DFT results

AlTi3 (P63/mmc) was studied in optB88-vdW//rev-vdW-DF2, where its formation energy equals -0.3 eV/atom. In experiments on it, the formation enthalpy is -23.5 kcal/mol (298 K).

MnP-type WP was studied in RPBE//rev-vdW-DF2 (remark: not checked against measurements), where its formation energy (from solid W and black phosphorus) equals -0.4 eV/atom.

AlB2-type TaB2 (P6/mmm) was studied in optB88-vdW//rev-vdW-DF2 (remark: not checked against measurements), where its formation energy equals -0.6 eV/atom. In experiments on TaB2 (P6/mmm), the formation enthalpy is -188.7 kJ/mol (298 K, fluorine bomb calorimetry).

Within r2SCAN+rVV10//rev-vdW-DF2, Ta5P3 (Pnma) (remark: not checked against measurements) is found to have a formation energy (from solid Ta and black phosphorus) of -0.9 eV/atom.

Al3Cu2 (P-3m1) was studied in rev-vdW-DF2, where its formation energy equals -0.2 eV/atom.

Ti5Si3 (P63/mcm) was studied in r2SCAN+rVV10 on rescaled r2SCAN geometries, where its formation energy equals -0.8 eV/atom. In experiments on it, the formation enthalpy is -138.6 kcal/mol (298 K).

MgNi2-type Zn2Ta was studied in RPBE//rev-vdW-DF2 (remark: not checked against measurements), where its formation energy equals -0.1 eV/atom.

Pd2Si (P-62m) was studied in r2SCAN meta-GGA, where its formation energy equals -0.7 eV/atom. When it is measured, the formation enthalpy is -240 kJ/mol (298 K).

MnP-type NiSi was studied in optB88-vdW//rev-vdW-DF2, where its formation energy equals -0.4 eV/atom. Experiment gives NiSi (Pnma) a formation enthalpy of -85.3 kJ/mol (298 K).

Within RPBE//rev-vdW-DF2, fluorite-type CoSi2 is found to have a formation energy of -0.4 eV/atom. Experimentally, CoSi2 (Fm-3m) has a formation enthalpy of -24.6 kcal/mol, or -0.356 eV/atom (298 K).

Within rev-vdW-DF2, Ti3B4 (Immm) (remark: not checked against measurements) is found to have a formation energy of -1.0 eV/atom.

Within r2SCAN+rVV10//rev-vdW-DF2, orthorhombic PtSi (Pnma) is found to have a formation energy of -0.7 eV/atom. Experimentally, it has a formation enthalpy of -120 kJ/mol (298.15 K).

Nb2B3 (Cmcm) was studied in rev-vdW-DF2 (remark: not checked against measurements), where its formation energy equals -0.8 eV/atom.

anosovite-type Ta3N5 was studied in r2SCAN+rVV10//rev-vdW-DF2 (remark: not checked against measurements), where its formation energy equals -1.3 eV/atom. Experiment gives it a formation enthalpy of -849.8 kJ/mol (powder, high-temperature oxide melt drop solution calorimetry).

beta-PdCl2 was studied in RPBE//rev-vdW-DF2 (remark: not checked against measurements; counts from a falsely ferromagnetic state of an element; has imaginary modes), where its formation energy equals -0.4 eV/atom. In experiments on PdCl2 (phase not stated), the formation enthalpy is -172 kJ/mol, or -0.594 eV/atom.

Within optB88-vdW//rev-vdW-DF2, Ti7Cl16 (Pnnm) (remark: not checked against measurements; open d shells are described poorly without a U) is found to have a formation energy of -1.8 eV/atom.